Computed values

DFT-r2SCAN predicts that O12W3Y2 (P213) has a volume of 22.3 Å³ per atom.
r2SCAN+U predicts that Cu2O8Ti3 (C2/m) has a volume of 10.9 Å³ per atom.
DFT-HSE06 predicts that CsNb3O8 (C2/m) has a volume of 16.3 Å³ per atom.
DFT-PBEsol predicts that IrPt3Si2 (P-4m2) has a volume of 15.0 Å³ per atom.
r2SCAN+U predicts that CdMg8Mo15O32 (Cm) has a volume of 12.1 Å³ per atom.
DFT-r2SCAN predicts that LaMn2Ni3 (Cmmm) has a volume of 15.7 Å³ per atom.
DFT-r2SCAN predicts that rock-salt CaS has a volume of 23.1 Å³ per atom. When it is measured, the volume is 23.03 Å³/atom (diffraction).
DFT-r2SCAN predicts that Ga14MgN16Tc (Cm) has a volume of 11.6 Å³ per atom.
DFT-r2SCAN predicts that Hg2O7Ru2 pyrochlore has a volume of 12.2 Å³ per atom. Measurements on it find a volume of 12.06 Å³/atom (293 K, diffraction).
r2SCAN+rVV10 gives Zn2AsI (Pna21) a volume of 26.8 Å³ per atom.
DFT-r2SCAN predicts that OSr (P63/mmc) has a volume of 17.1 Å³ per atom. As measured, OSr (Fm-3m) has a volume of 17.01 Å³/atom (diffraction).
HSEsol predicts that Ag8HgCdIn7AsTe7S7 (P1) (no spin) has a volume of 28.4 Å³ per atom.
DFT-r2SCAN predicts that Sr3LaH9 (Pm-3m) has a volume of 15.1 Å³ per atom.
DFT-r2SCAN predicts that AsB2BiO6 (P213) has a volume of 12.7 Å³ per atom.
DFT-r2SCAN predicts that Li4N2Zn (R-3m) has a volume of 10.2 Å³ per atom.
DFT-HSE06 gives AgF8InZr (P-1) a volume of 12.4 Å³ per atom.
DFT-r2SCAN predicts that K2LiGdH6 (Fm-3m) has a volume of 15.9 Å³ per atom.
DFT-r2SCAN predicts that C7V12 (R3m) (spin polarisation off) has a volume of 10.4 Å³ per atom.
DFT-r2SCAN predicts that NiRuP (P-62m) has a volume of 11.6 Å³ per atom.
DFT-r2SCAN predicts that Al7HN7NaO (C2/m) has a volume of 10.4 Å³ per atom.
DFT-r2SCAN gives Li4Sr3CaGa2Al2N8 (P-1) a volume of 12.6 Å³ per atom.
DFT-r2SCAN gives AuHf (P4/nmm) a volume of 19.3 Å³ per atom.
DFT-r2SCAN gives TaWReC2N (Amm2) a volume of 10.4 Å³ per atom.
DFT-PBEsol predicts that LiNi2Si2 (I4/mmm) has a volume of 13.2 Å³ per atom.
DFT-r2SCAN gives LuGe2 (Cmcm) a volume of 20.1 Å³ per atom.
DFT-r2SCAN predicts that BaKMnO6U (P4/nmm) has a volume of 14.3 Å³ per atom.
r2SCAN+rVV10 gives N2O6Sr (Pa-3) a volume of 12.7 Å³ per atom. Experiment gives N2O6Sr (Pa-3) a volume of 13.29 Å³/atom (173 K, diffraction).
r2SCAN+U gives Ni5O8 (P4332) a volume of 9.7 Å³ per atom.
r2SCANh predicts that wurtzite-derived Mg2SbN3 (Cmc21) has a volume of 13.4 Å³ per atom.
DFT-r2SCAN gives Sc2Hf5Zr3C5N5 (P2/c) a volume of 12.2 Å³ per atom.
HSEsol gives GaMg8Se12Zn3 (P1) a volume of 24.9 Å³ per atom.
DFT-r2SCAN gives HfN6Nb3 (P21/m) a volume of 10.2 Å³ per atom.